Simulation summary

Calculations on Y4MnCr3O14 (R-3m, No. 166) with r2SCAN+U yield a largest atomic moment of 2.76 μB, a magnetisation of 0.43 T and a lead of parallel spins over the best other order of 15 meV per magnetic atom.
When YTiO3 (Pnma) is measured, the bulk modulus is 163 GPa (orthorhombic perovskite (GdFeO3 type), 295 K, synchrotron powder XRD in diamond-anvil cell). Calculations on perovskite YTiO3 (Pnma) with DFT (PBE) yield a bulk modulus of 183 GPa.